Calculated properties

We ran TM on K2GeCl6 (space group I4/m) and found that its volume is 24.8 Å³ per atom.
When Al3PtLa2 (space group R-3m) is calculated with r2SCAN, the volume is 21.2 Å³ per atom.
When Ag2GeS3 (space group Cmc21) is calculated with r2SCAN, the volume is 22.4 Å³ per atom. In the lab, it shows a volume of 22.06 Å³/atom (diffraction).
We ran PET-MAD-S 1.6+D3(BJ) (machine-learned potential) on HgMgS2 (space group R-3m) (at 6 GPa) and found that its volume is 21.1 Å³ per atom.
We ran LDA on Ag4Mg2Sr (space group I4/mmm) and found that its volume is 19.8 Å³ per atom.
When AuLi (space group P4/nmm) (4 + 4 superlattice) is calculated with SCAN, the volume is 17.6 Å³ per atom.
When Zn4SeS2Te (space group Cm) (+3.6% uniaxial strain along [100]) is calculated with HSE06, the volume is 23.3 Å³ per atom.
We ran GFN1-xTB (tight binding) on BN (space group P-6m2) (at 3 GPa) and found that its volume is 8.2 Å³ per atom. Measurements on BN (F-43m) at ambient pressure find a volume of 5.91 Å³/atom (diffraction).
When Rh2TiHfBa2As4 (space group C222) is calculated with mBEEF, the volume is 22.8 Å³ per atom.
When Nb3Ru (space group P4/mmm) is calculated with PBEsol, the volume is 16.5 Å³ per atom.
We ran r2SCAN on AlGaP2 (space group P2_1/m) and found that its volume is 20.7 Å³ per atom.
When Cd2CaC3N6 (space group C2/m) is calculated with PBEsol (remark: doubtful: it relaxed to a cell whose proportions differ from the given one's by over 8%), the volume is 13.5 Å³ per atom.
When InBP2 (space group R3m) (-1.2% uniaxial strain along [1-100]) is calculated with PBEsol, the volume is 17.7 Å³ per atom.
We ran r2SCAN+SOC on Au2ThRb2Se4 (space group C2/m) and found that its volume is 30.0 Å³ per atom.
We ran r2SCAN on AlIn3N4 (space group P-43m) and found that its volume is 14.1 Å³ per atom.
When GaSF (space group R3m) (at 2 GPa) is calculated with CHGNet 0.3.0+D3(BJ) (machine-learned potential), the volume is 18.6 Å³ per atom.
We ran optB88-vdW on NbTiSi2 (space group Amm2) and found that its volume is 15.3 Å³ per atom.
When BSe (space group P6_3/mmc) is calculated with r2SCAN+rVV10, the volume is 13.3 Å³ per atom.
When HgZnCuBS4 (space group I-4) is calculated with r2SCAN, the volume is 17.8 Å³ per atom.
When SnCoCl5F (space group P1) (at 1 GPa) is calculated with PBEsol, the volume is 20.2 Å³ per atom.
We ran r2SCAN+rVV10 on InZnCoZr (space group F-43m) and found that its volume is 16.0 Å³ per atom.
We ran PET-OMat-S (machine-learned potential) on wurtz-stannite CdCu2SiS4 and found that its volume is 19.5 Å³ per atom. Experimentally, it has a volume of 19.24 Å³/atom (diffraction).
When In4Ga2P3As3 (space group P3m1) (at 4 GPa) is calculated with LDA, the volume is 23.2 Å³ per atom.
When CuTa2 (space group P2_1/m) is calculated with PBEsol, the volume is 15.6 Å³ per atom.